Calculated properties

We ran B1WC on CaMgSn2O6 (space group #31) and found that its theoretical smallest direct gap is 3.819 eV.
We ran r²SCAN on Al2TaC2 (space group #71) and found that its density of states within about 0.2 eV of the Fermi level is 0.351 states/eV per atom.
When Ba4CoAu (space group #12) is calculated with GGA-PBEsol, the lowest optical phonon at the zone centre (negative if imaginary) is 32.37 cm⁻¹.
We ran r²SCAN on Rh4AgCu (space group #38) (on the lattice of Co4AgCu) and found that its bulk modulus is 437 GPa.
Experimentally, Sc0.20Al0.80N (wurtzite, P63mc) has a band gap of 5.4 eV (film, optical absorption). We ran LDA on ScAl4N5 (space group #71) and found that its theoretical smallest direct gap is 1.973 eV.
When Na4Y2ScInS8 (space group C2/m) (+3% biaxial strain in the (100) plane, other dimensions held) is calculated with PET-OMat-S+D3(BJ) (machine-learned potential), the energy relative to the unstrained cell is 13.96 meV/atom and the mean in-plane stress, positive in tension is 3.250 GPa.
We ran optB88-vdW on Hf4Co2Cu (space group #166) (+2.4% uniaxial strain along [0001]) and found that its density of states within about 0.2 eV of the Fermi level is 0.998 states/eV per atom.
We ran PET-OMat-S (machine-learned potential) on CaFeSn (space group #129) and found that its formation energy is -0.20 eV per atom.